Computed values

formula; symmetry; method; modulus of rigidity [GPa]; elastic modulus [GPa]; expt.
MnIrAl2; P4/mmm; r²SCAN; 102; 247; -
CrNbO4; I4_1md; r2SCAN+U; 107; 277; CrNbO4 (alloy, P42/mnm): shear modulus = 100 GPa, Young's modulus = 253 GPa
Mg3SeS2; Cc; r²SCAN; 20; 54; -
Ba2SrPb2Sn4; P-3m1; r2SCAN+rVV10; 21; 53; -
YNb3O6; Immm; r²SCAN; 92; 237; -
MgTe; P6_3/mmc; r2SCAN+rVV10; 12; 33; -
FeCo3Rh4Si4; Pm; r²SCAN; 78; 210; -
CdAuS2; P-1; r²SCAN; 17; 45; -
Cu2Mn3Se4; Pna2_1; r²SCAN; 20; 53; -
Ba4As2Te; Pnma; r2SCAN+rVV10; 15; 38; -
HfMn3Co3Ru; R-3m; r²SCAN; 92; 235; -
WMo; Cmmm; r²SCAN; 144; 372; -